First-principles data

compound & symmetry & case & functional & remark & result & expt. \\
\hline
La3BiTe2 & P-3m1 & - & r2SCAN meta-GGA & - & formation energy -1.67 eV atom⁻¹ & - \\
defect chalcopyrite MnGa₂Se₄(103) surface & - & - & r²SCAN+rVV10 & - & surface energy per unit area 0.68 J/m2 & - \\
cubic Hf₆Os₇Al₁₆ & Fm-3m, No. 225 & - & r2SCAN meta-GGA & - & shear elastic modulus 76 GPa; elastic modulus 200 GPa & - \\
Mn2CrSbO6 & R3 & temperature: 300, mass of: Mn, mass: 12.0 & Boltzmann equation in r²SCAN+U, with Mn's mass set to 12 & - & mean relative phonon linewidth at room temperature (BTE, r2SCAN+U, one element's mass changed) 1.21 %; off-diagonal fraction of the phonon thermal conductivity at room temperature in an r2SCAN+U BTE calculation with the mass of one atomic species changed 2.33 %; ratio of four-phonon to total scattering for heat-transporting modes at room temperature in an r2SCAN+U BTE calculation with the mass of one atomic species altered 7.3 %; phonon mean free path at 50% cumulative lattice thermal conductivity at room temperature (BTE, r2SCAN+U, one element's mass changed) 84.5 nm & - \\
orthorhombic Na₃Lu(PO₄)₂ & Pnnm, No. 58 & - & r²SCAN0 & - & electronic contribution to the dielectric constant 2.49; frequency of the lowest-lying optic mode at the zone centre 43 cm-1; wavenumber of the highest vibrational mode at the Brillouin zone center with TO–LO splitting 1239 cm-1 & - \\
TlSe-type TlInSe₂ & - & - & Boltzmann equation in r²SCAN & - & r2SCAN Boltzmann-equation mean phonon linewidth relative to frequency at room temperature 14.85 % & - \\
orthorhombic AgCd₂BS₄ & Pmn2₁, No. 31 & - & r2SCAN meta-GGA & - & average volume per atom 20.6 Å3/atom & - \\
orthorhombic ordered HgTe₀.₇₅S₀.₂₅ & Pmn2₁, No. 31 & - & r²SCAN+rVV10 & - & magnetic moment 0.00 Bohr magnetons per atom & - \\
hexagonal Mg₂Ge₃O₈ & P6₃mc, No. 186 & - & Boltzmann equation in the hybrid HSE06 & - & relative weight of the Wigner coherence term in κ_lat at room temperature (BTE with the HSE06 hybrid functional) 4.12 %; κL,max/κL,min (HSE06, 300 K) 1.63; κL along the lowest-κL direction (HSE06, 300 K) 9.63 W m-1 K-1; mean relative phonon linewidth at room temperature (HSE06) 1.4 %; average lattice thermal conductivity at room temperature from the Boltzmann transport equation (HSE06) 13.68 W m-1 K-1 & - \\
hexagonal ScHfSn(10-10) surface & P6₃/mmc, No. 194 & - & r2SCAN meta-GGA & - & electron work function 3.59 eV & - \\
tetragonal Y₂Au₂In(211) surface & P4/mbm, No. 127 & - & r2SCAN meta-GGA & - & surface energy per unit area 1.11 J/m2 & - \\
cubic Mg₂Si & - & - & HSE06 hybrid DFT & - & average volume per atom 21.2 Å3/atom & volume 21.34 Å³/atom (diffraction) \\
rhombohedral ZrNb₃C₄ & R-3m, No. 166 & - & r2SCAN meta-GGA & - & mass density 7.44 g/cm^3; energy above the lowest-energy combination of other phases 9 meV per atom; E_coh 7.67 eV atom⁻¹; DOS(EF) 0.34 per eV per atom & - \\
rhombohedral InSbS₂(01-15) surface & R-3m, No. 166 & - & r²SCAN+rVV10 & perhaps lowered by a distortion & surface energy per unit area 0.28 J/m2 & - \\
orthorhombic ScPtP & Pnma, No. 62 & - & r2SCAN meta-GGA & - & magnetic moment 0.00 Bohr magnetons per atom & - \\
monoclinic Ca₂Pd₂Al & C2/c, No. 15 & - & r2SCAN meta-GGA & - & mass density 4.92 g/cm^3; energy above the lowest-energy combination of other phases -43 meV per atom; E_coh 3.99 eV atom⁻¹; DOS(EF) 0.29 per eV per atom & - \\